Computed values

Within r2SCAN meta-GGA, Hf2BN in R-3m, rhombohedral is found to have a bulk modulus B0 of 222 GPa. RbNaMgCl4 in P2_1/c, monoclinic was studied in DD-r2SCANH with spin-orbit coupling, where its calculated band gap equals 8.29 eV. In the lab, InN (P63mc) shows a cohesive energy of 3.86 eV per atom (heats of formation). In the lab, InN (hexagonal, P63mc) shows a density of 6.88 g/cm³ (298 K). InN in R3m was studied in r2SCAN meta-GGA, where its density ρ equals 6.85 g/cm3, its E_hull (compound itself excluded from the hull) equals 8 meV atom⁻¹, its cohesive energy (E_coh) equals 3.69 eV atom⁻¹ and its density of states at the Fermi level equals 0.00 per eV per atom. Within DD-RSH-CAM with spin-orbit coupling, double perovskite Sr2AlTaO6 in Fm-3m is found to have an offset of the lowest direct gap above the band gap calculated with DD-RSH-CAM of 0.00 eV. Within r2SCAN+U, antipovite (Cu5O2(PO4)2) is found to have a density ρ of 4.63 g/cm3 and an E_hull (compound itself excluded from the hull) of 4 meV atom⁻¹. Within HSE06, with a core hole and no reference, Y2Ti3O9 in Pnma is found to have an average O 1s core-electron binding energy (CEBE) computed with a core hole in HSE06 of 526.24 eV. Na2Ca2N in R-3m, rhombohedral was studied in r2SCAN+rVV10, where its bulk modulus B0 equals 21 GPa. Within r2SCAN meta-GGA, Ba2AgCd2V3O12 in I4_1/acd, tetragonal is found to have a magnetic moment per atom of 0.00 μB per atom. As measured, BaZrS3 (Pnma) has a band gap of 1.83 eV (distorted perovskite, powder, diffuse reflectance and transmittance). perovskite BaZrS3 in Pnma was studied in HSE06 hybrid DFT, where its calculated lowest direct bandgap equals 1.80 eV. Na2MgMnF6 in R3, rhombohedral was studied in r2SCAN+U, where its bulk modulus B0 equals 75 GPa. ReB2-type RuB2 was studied in HSE06+D3, where its magnetic moment per atom equals 0.00 μB per atom. Within r2SCAN+rVV10, ZnIn2Ga2As4Te in R3m, rhombohedral is found to have a bulk modulus B0 of 62 GPa. Fe3Ga2Si3 in P-1, triclinic was studied in r2SCAN meta-GGA, where its density ρ equals 6.67 g/cm3, its E_hull (compound itself excluded from the hull) equals 68 meV atom⁻¹ and its cohesive energy (E_coh) equals 4.36 eV atom⁻¹. Ti3ON in R-3, rhombohedral (compare: mixture) was studied in DFT (PBEsol), where its volume calculated with the PBEsol functional equals 10.90 Å³/atom and its E_form at the PBEsol level equals -1.935 eV atom⁻¹. MgBe13Te14 in P3, trigonal was studied in DD-r2SCANH with spin-orbit coupling, where its calculated band gap equals 3.04 eV. MnNiSn in Cmcm, orthorhombic was studied in r2SCAN meta-GGA, where its maximum magnetic moment on an individual atom equals 3.89 Bohr magnetons, its saturation magnetization equals 0.00 T, its abs(P(EF)) equals 0.00 % and its ferromagnetic stabilization energy relative to the lowest competing magnetic order equals -29 meV per magnetic atom. Within r2SCAN meta-GGA, LaGa6(110) in P4/mmm, tetragonal is found to have a surface formation energy of 0.87 J/m². Within r2SCAN meta-GGA, K3Ge in P1, triclinic (wavelength: 555, thickness: 200) is found to have a CIELAB a* of 1, a CIE 1976 colour parameter b* of 2, a metric chroma (C*) of 3, a solar absorption efficiency of a flat surface of 61 %, a visible light transmittance of a film 200 nm thick of 1 % and a width of the spectral range with hyperbolic behavior of 0.00 eV. Within r2SCAN meta-GGA, Si5C6(01-11) in R-3c, rhombohedral is found to have a surface formation energy of 2.76 J/m². Cs2SnTe3 in P21/c was studied in HSE06 hybrid DFT, where its calculated band gap equals 1.49 eV. Within Boltzmann equation in the hybrid HSE06, Ni(NO3)2 in P2_1/c, monoclinic (temperature: 300) (remark: without scattering by spins) is found to have an average lattice thermal conductivity at 300 K (HSE06) of 2.18 W m-1 K-1, a lowest directional lattice thermal conductivity at 300 K from the Boltzmann transport equation with HSE06 of 1.33 W m-1 K-1 and a max/min LTC anisotropy at 300 K (DFT-HSE06 + BTE) of 2.16. elpasolite-type K2LiFeF6 was studied in r2SCAN meta-GGA, where its magnetic moment per atom equals 0.00 μB per atom. AgCuIn2Te4 in I-42m, tetragonal (element: Cu) was studied in r2SCAN+rVV10, where its vdW-corrected r2SCAN ω_min over optical modes at Γ and cell-doubling modes equals 27 cm⁻¹. Cu3Fe4AuO8 in R-3m, rhombohedral (temperature: 300, grain: 50) was studied in Boltzmann equation in r2SCAN+U, where its mean relative phonon linewidth at 300 K (BTE, r2SCAN+U) equals 1.96 %.